Simulation summary

| Compound | Space group | Theory | Result | experiment |
|---|---|---|---|---|
| AgMn2Cl8 | P-1 | r2SCAN+U+rVV10 shifted to the HSE06 gap | long-wavelength limit of the optical refractive index n∞ 2.32; ε_inf 5.37; refractive index at a wavelength of 589 nm 1.96; optical birefringence (λ → ∞) 0.937; birefringence at a wavelength of 589 nm 0.775; optical absorption edge at 1 μm⁻¹ (direct transitions only) 1.47 eV | - |
| Na4U3TiN8 | C2 | r2SCAN shifted to the HSE06 gap | long-wavelength limit of the optical refractive index n∞ 2.53; ε_inf 6.42; refractive index at a wavelength of 589 nm 2.81; optical birefringence (λ → ∞) 0.599; birefringence at a wavelength of 589 nm 0.897; optical absorption edge at 1 μm⁻¹ (direct transitions only) 2.42 eV | - |
| SrPb2P2 | R-3m | r2SCAN+rVV10 shifted to the HSE06 gap | long-wavelength limit of the optical refractive index n∞ 3.65; ε_inf 13.3; refractive index at a wavelength of 589 nm 4.14; optical birefringence (λ → ∞) 0.119; birefringence at a wavelength of 589 nm 0.802; optical absorption edge at 1 μm⁻¹ (direct transitions only) 0.89 eV | - |
| PbGe(BO3)2 | R-3 | r2SCAN shifted to the HSE06 gap with spin–orbit coupling | long-wavelength limit of the optical refractive index n∞ 1.92; ε_inf 3.70; refractive index at a wavelength of 589 nm 1.96; optical birefringence (λ → ∞) 0.048; birefringence at a wavelength of 589 nm 0.053; Abbe coefficient 35 | - |
| Ba3Sr2Si2N6 | C2/c | r2SCAN shifted to the HSE06 gap | long-wavelength limit of the optical refractive index n∞ 2.28; ε_inf 5.21; refractive index at a wavelength of 589 nm 2.43; optical birefringence (λ → ∞) 0.053; birefringence at a wavelength of 589 nm 0.073; optical absorption edge at 1 μm⁻¹ (direct transitions only) 2.88 eV | - |
| NaBa3Nd3Si6O20 | Ama2 | r2SCAN shifted to the HSE06 gap | long-wavelength limit of the optical refractive index n∞ 1.68; ε_inf 2.82; refractive index at a wavelength of 589 nm 1.70; optical birefringence (λ → ∞) 0.012; birefringence at a wavelength of 589 nm 0.013; Abbe coefficient 60 | - |
| NdYCrN4 | P21/m | r2SCAN shifted to the HSE06 gap | long-wavelength limit of the optical refractive index n∞ 2.72; ε_inf 7.38; refractive index at a wavelength of 589 nm 2.95; optical birefringence (λ → ∞) 0.139; birefringence at a wavelength of 589 nm 0.191; optical absorption edge at 1 μm⁻¹ (direct transitions only) 2.74 eV | - |
| Ca3AlAs3 | Pnma | r2SCAN shifted to the HSE06 gap | long-wavelength limit of the optical refractive index n∞ 2.91; ε_inf 8.45; refractive index at a wavelength of 589 nm 3.39; optical birefringence (λ → ∞) 0.026; birefringence at a wavelength of 589 nm 0.016; optical absorption edge at 1 μm⁻¹ (direct transitions only) 1.88 eV | - |
| AmCm3(PO4)4 | Cm | r2SCAN shifted to the HSE06 gap | long-wavelength limit of the optical refractive index n∞ 1.74; ε_inf 3.04; refractive index at a wavelength of 589 nm 1.76; optical birefringence (λ → ∞) 0.068; birefringence at a wavelength of 589 nm 0.070; Abbe coefficient 77 | - |
| Ba2BiPdO6 | C2/m | r2SCAN shifted to the HSE06 gap | long-wavelength limit of the optical refractive index n∞ 2.46; ε_inf 6.03; refractive index at a wavelength of 589 nm 2.45; optical birefringence (λ → ∞) 0.511; birefringence at a wavelength of 589 nm 1.333; optical absorption edge at 1 μm⁻¹ (direct transitions only) 1.70 eV | - |
| RbNaTe5 | Cm | r2SCAN+rVV10 shifted to the HSE06 gap | long-wavelength limit of the optical refractive index n∞ 3.65; ε_inf 13.3; refractive index at a wavelength of 589 nm 4.21; optical birefringence (λ → ∞) 1.142; birefringence at a wavelength of 589 nm 2.516; optical absorption edge at 1 μm⁻¹ (direct transitions only) 0.99 eV | - |
| CsMo(AsO4)2 | P-1 | r2SCAN+U shifted to the HSE06 gap | long-wavelength limit of the optical refractive index n∞ 1.91; ε_inf 3.65; refractive index at a wavelength of 589 nm 1.91; optical birefringence (λ → ∞) 0.072; birefringence at a wavelength of 589 nm 0.322; optical absorption edge at 1 μm⁻¹ (direct transitions only) 1.86 eV | - |
| Na6PbBr8 | Fm-3m | r2SCAN+rVV10 shifted to the HSE06 gap | long-wavelength limit of the optical refractive index n∞ 1.82; ε_inf 3.32; refractive index at a wavelength of 589 nm 1.87; Abbe coefficient 24; optical absorption edge at 1 μm⁻¹ (direct transitions only) 4.73 eV; theoretical offset of the absorption onset above the band gap 0.20 eV | - |
| NaBiCd2F8 | I4/mmm | r2SCAN shifted to the HSE06 gap | long-wavelength limit of the optical refractive index n∞ 1.64; ε_inf 2.68; refractive index at a wavelength of 589 nm 1.65; optical birefringence (λ → ∞) 0.011; birefringence at a wavelength of 589 nm 0.012; Abbe coefficient 48 | - |
| strontium fluoroberyllate | P21/c | r2SCAN shifted to the HSE06 gap | long-wavelength limit of the optical refractive index n∞ 1.43; ε_inf 2.05; refractive index at a wavelength of 589 nm 1.44; optical birefringence (λ → ∞) 0.008; birefringence at a wavelength of 589 nm 0.008; Abbe coefficient 130 | - |
| CdBrF | P21/m | r2SCAN+rVV10 shifted to the HSE06 gap | long-wavelength limit of the optical refractive index n∞ 1.81; ε_inf 3.29; refractive index at a wavelength of 589 nm 1.85; optical birefringence (λ → ∞) 0.052; birefringence at a wavelength of 589 nm 0.061; Abbe coefficient 29 | - |
| HoPSe4 | P-1 | r2SCAN+rVV10 shifted to the HSE06 gap | long-wavelength limit of the optical refractive index n∞ 2.54; ε_inf 6.47; refractive index at a wavelength of 589 nm 2.77; optical birefringence (λ → ∞) 0.214; birefringence at a wavelength of 589 nm 0.270; optical absorption edge at 1 μm⁻¹ (direct transitions only) 2.40 eV | - |
| Mg4GeS6 | Cc | r2SCAN shifted to the HSE06 gap | long-wavelength limit of the optical refractive index n∞ 2.11; ε_inf 4.45; refractive index at a wavelength of 589 nm 2.18; optical birefringence (λ → ∞) 0.023; birefringence at a wavelength of 589 nm 0.026; Abbe coefficient 23 | - |
| Ho2(C2O4)(HPO3)2·4H2O | P-1 | r2SCAN shifted to the HSE06 gap | long-wavelength limit of the optical refractive index n∞ 1.60; ε_inf 2.56; refractive index at a wavelength of 589 nm 1.61; optical birefringence (λ → ∞) 0.103; birefringence at a wavelength of 589 nm 0.110; Abbe coefficient 64 | - |
| C24H32N6NiO12 | P-1 | r2SCAN+rVV10 shifted to the HSE06 gap | long-wavelength limit of the optical refractive index n∞ 1.66; ε_inf 2.77; refractive index at a wavelength of 589 nm 1.69; optical birefringence (λ → ∞) 0.216; birefringence at a wavelength of 589 nm 0.238; Abbe coefficient 37 | - |
| InAsSe3S | P1 | r2SCAN+rVV10 shifted to the HSE06 gap | long-wavelength limit of the optical refractive index n∞ 2.66; ε_inf 7.08; refractive index at a wavelength of 589 nm 3.00; optical birefringence (λ → ∞) 0.143; birefringence at a wavelength of 589 nm 0.274; optical absorption edge at 1 μm⁻¹ (direct transitions only) 2.47 eV | - |
| C6H20Cl2N4O4S | C2/c | r2SCAN+rVV10 shifted to the HSE06 gap | long-wavelength limit of the optical refractive index n∞ 1.59; ε_inf 2.52; refractive index at a wavelength of 589 nm 1.60; optical birefringence (λ → ∞) 0.040; birefringence at a wavelength of 589 nm 0.043; Abbe coefficient 72 | - |
| Ag2PuO4 | P2/m | r2SCAN shifted to the HSE06 gap | long-wavelength limit of the optical refractive index n∞ 2.14; ε_inf 4.60; refractive index at a wavelength of 589 nm 2.75; optical birefringence (λ → ∞) 0.222; birefringence at a wavelength of 589 nm 1.363; optical absorption edge at 1 μm⁻¹ (direct transitions only) 1.85 eV | - |
| cubic BaCl2 | Fm-3m | r2SCAN+rVV10 shifted to the HSE06 gap | long-wavelength limit of the optical refractive index n∞ 1.70; ε_inf 2.88; refractive index at a wavelength of 589 nm 1.72; Abbe coefficient 48; optical absorption edge at 1 μm⁻¹ (direct transitions only) 7.17 eV; theoretical offset of the absorption onset above the band gap 0.26 eV | BaCl2 (monoclinic): refractive index 1.7361 (single value) |
| CuS3O9 | Cc | r2SCAN shifted to the HSE06 gap | long-wavelength limit of the optical refractive index n∞ 1.66; ε_inf 2.76; refractive index at a wavelength of 589 nm 1.69; optical birefringence (λ → ∞) 0.114; birefringence at a wavelength of 589 nm 0.123; Abbe coefficient 30 | - |
| Bi6ZnO7(PO4)2 | C2 | r2SCAN shifted to the HSE06 gap | long-wavelength limit of the optical refractive index n∞ 2.11; ε_inf 4.46; refractive index at a wavelength of 589 nm 2.17; optical birefringence (λ → ∞) 0.054; birefringence at a wavelength of 589 nm 0.060; Abbe coefficient 27 | - |
| Rb2KWF6 | Fm-3m | r2SCAN+U shifted to the HSE06 gap | long-wavelength limit of the optical refractive index n∞ 1.50; ε_inf 2.24; refractive index at a wavelength of 589 nm 1.51; optical absorption edge at 1 μm⁻¹ (direct transitions only) 6.22 eV; theoretical offset of the absorption onset above the band gap 3.65 eV; optical absorption edge at 10 μm⁻¹ (direct transitions only) 7.40 eV | - |
| ZnSb2F8 | C2/m | r2SCAN+rVV10 shifted to the HSE06 gap | long-wavelength limit of the optical refractive index n∞ 1.69; ε_inf 2.85; refractive index at a wavelength of 589 nm 1.71; optical birefringence (λ → ∞) 0.074; birefringence at a wavelength of 589 nm 0.080; Abbe coefficient 37 | - |
| strontium metaborate | Pbcn | r2SCAN shifted to the HSE06 gap | long-wavelength limit of the optical refractive index n∞ 1.61; ε_inf 2.59; refractive index at a wavelength of 589 nm 1.62; optical birefringence (λ → ∞) 0.101; birefringence at a wavelength of 589 nm 0.105; Abbe coefficient 73 | refractive index 1.65 (powder, at 589 nm, middle principal value, grain immersion) |
| Ca2CrMoO6 | P21/c | r2SCAN+U shifted to the HSE06 gap | long-wavelength limit of the optical refractive index n∞ 2.40; ε_inf 5.76; refractive index at a wavelength of 589 nm 2.37; optical birefringence (λ → ∞) 0.066; birefringence at a wavelength of 589 nm 0.587; optical absorption edge at 1 μm⁻¹ (direct transitions only) 1.76 eV | - |
| ordered Mg0.9375Zn0.0625O | P4/mmm | r2SCAN shifted to the HSE06 gap | long-wavelength limit of the optical refractive index n∞ 1.70; ε_inf 2.89; refractive index at a wavelength of 589 nm 1.72; optical birefringence (λ → ∞) 0.000; birefringence at a wavelength of 589 nm 0.000; Abbe coefficient 66 | - |
| Na6AmO6 | R-3 | r2SCAN shifted to the HSE06 gap | long-wavelength limit of the optical refractive index n∞ 1.84; ε_inf 3.39; refractive index at a wavelength of 589 nm 1.93; optical birefringence (λ → ∞) 0.045; birefringence at a wavelength of 589 nm 0.080; optical absorption edge at 1 μm⁻¹ (direct transitions only) 2.42 eV | - |